Computed values

orthorhombic O₆Sn₂Zr in Pnnm | DFT (r2SCAN) | volume: 12.4 Å³/atom
orthorhombic Ba₂GaTe₅Y in Cmc2₁ | r2SCAN+rVV10 | volume: 35.5 Å³/atom; vs experiment: volume = 34.73 Å³/atom (153 K, diffraction)
tetragonal O₅Ra₃Zr in P4/mmm | DFT (r2SCAN) | volume: 19.3 Å³/atom
monoclinic Bi₂CuKTe₄ in P2/m | DFT (r2SCAN) | volume: 33.9 Å³/atom
hexagonal copper thiophosphate (Cu₃PS₄) in P6₃mc | r2SCAN+rVV10 | volume: 16.9 Å³/atom; vs experiment: Cu3PS4 (Pmn21): volume = 17.52 Å³/atom (diffraction)
C₂GaTi₃ MAX phase | DFT (r2SCAN) | volume: 12.5 Å³/atom
tetragonal IrSiSm in I4₁md | DFT (r2SCAN) | volume: 20.5 Å³/atom
monoclinic AsCd₂Cl₂ in P2₁/c | DFT (r2SCAN) | volume: 26.1 Å³/atom; vs experiment: volume = 25.63 Å³/atom (diffraction)
LiIO3 in P63 | r2SCAN+rVV10 | volume: 12.9 Å³/atom; vs experiment: volume = 13.44 Å³/atom (diffraction)
NaGaTe2 in I-42d | r2SCAN+rVV10 | volume: 32.9 Å³/atom
orthorhombic Cs₂Cu₇Se₆ in C222 | DFT (r2SCAN) | volume: 22.5 Å³/atom
Ca3Ni8Rh in R-3m | DFT (r2SCAN) | volume: 14.5 Å³/atom
Cs2LiAlCl6 in P-3m1 | r2SCAN+rVV10 | volume: 26.1 Å³/atom
tetragonal Co₂CsP₂ in I4/mmm, spin-unpolarized | DFT (PBE) | volume: 20.1 Å³/atom
cubic Al₄TbTh in F4̄3m | DFT (r2SCAN) | volume: 21.0 Å³/atom
trigonal Cu₂ErP₂ in P3̄m1 | DFT (r2SCAN) | volume: 16.5 Å³/atom
orthorhombic KRu₂Sc₄Te in Cmcm | DFT (PBE) | volume: 24.0 Å³/atom
RbIr2Ge2 in I4/mmm | DFT (r2SCAN) | volume: 22.6 Å³/atom
Heusler InMgPd₂ | DFT (r2SCAN) | volume: 16.6 Å³/atom
monoclinic NiRhSb₃Te in P2₁ | DFT (r2SCAN) | volume: 21.5 Å³/atom
hexagonal Cd₃P₃Pr in P6₃/mmc | DFT (r2SCAN) | volume: 24.2 Å³/atom; vs experiment: volume = 23.51 Å³/atom (diffraction)
monoclinic Na₂S₃Zr in C2/m | r2SCAN+rVV10 | volume: 20.7 Å³/atom
tetragonal GaGe₂LaNi in I4mm | DFT (r2SCAN) | volume: 18.7 Å³/atom
hexagonal barium zinc oxysulfide (BaZnOS) in P6₃mc | DFT (r2SCAN) | volume: 21.5 Å³/atom; vs experiment: BaZnOS (Cmcm): volume = 19.47 Å³/atom (240 K, diffraction)